DFT results

| Formula | Symmetry | System | Functional | Remark | Atomic volume [Å^3/atom] | observed |
|---|---|---|---|---|---|---|
| triclinic La4Sc3InO12 | #2 | - | DFT-r2SCAN | - | 13.6 | - |
| orthorhombic Co2Ni3Al3 | #38 | at 7.5 GPa | SevenNet-0 (machine-learned potential) | doubtful: it relaxed to a cell whose proportions differ from the given one's by over 8% | 11.2 | - |
| trigonal Hf3S2Te4 | #156 | - | r²SCAN+D3(BJ) | - | 27.8 | - |
| hexagonal GdZnGa | #194 | - | DFT-PBEsol | - | 19.8 | - |
| tetragonal CuAl2PSe2 | #119 | - | DFT-PBEsol | - | 21.0 | - |
| monoclinic Nb3Co2Rh | #8 | at 3 GPa | DFT-PBEsol | - | 14.0 | - |
| orthorhombic Lu3ZrAs4 | #65 | - | DFT-HSE06 | - | 22.1 | - |
| weberite-type La3NbO7 | #62 | - | MACE-MPA-0+D3(BJ) (machine-learned potential) | - | 15.1 | volume 14.94 Å³/atom (diffraction) |
| cubic CaSiO3 perovskite | Pm-3m | -1.5% uniaxial strain along [001] | DFT-PBEsol | - | 9.1 | unstrained CaSiO3 (P-1): volume 13.26 Å³/atom (diffraction) |
| Ni2Ti3Cu3Al2 | Pm | - | DFT-r2SCAN | - | 13.5 | - |
| monoclinic GeO2 | #14 | - | DFT-r2SCAN | - | 17.6 | GeO2 (P42/mnm): volume 9.21 Å³/atom (diffraction) |
| monoclinic ordered SnSe0.25S0.75 | #6 | - | N12 | - | 24.7 | - |
| rhombohedral PoSe2 | #166 | +1% uniaxial strain along [1-100] | r²SCAN+rVV10 | - | 29.6 | - |
| full-Heusler MnPd2Sn | - | - | DFT (LDA) | - | 15.3 | volume 16.25 Å³/atom (diffraction) |
| tetragonal Ti2Mo2Ru | #139 | - | TPSS | - | 15.1 | - |
| tetragonal Zr3Au | #123 | - | EAM (force field) | doubtful: it relaxed to a cell whose proportions differ from the given one's by over 8% | 22.5 | Zr3Au (Pm-3n): volume 20.64 Å³/atom (diffraction) |
| V7Pd | I4/mmm | - | PET-OMAD-S (machine-learned potential) | - | 13.1 | - |
| YTaN2O | Ima2 | - | MACE-MPA-0 (machine-learned potential) | - | 12.7 | - |
| BaMnO2 | P3121 | - | DFT-r2SCAN | - | 17.3 | - |
| cubic Rb3CrS4 | #217 | - | N12 | - | 30.8 | - |
| Cd4SSe2Te | Pmm2 | at 2 GPa | DFT-PBEsol | - | 27.7 | - |
| tetragonal Co4RuAl3 | #99 | - | DFT-r2SCAN | doubtful | 12.3 | - |
| orthorhombic CH4N2Se | #26 | at 3 GPa | HSE06+D3 | - | 9.9 | - |
| SrRhCuGe2 | I-4m2 | - | MACE-MPA-0 (machine-learned potential) | - | 19.3 | - |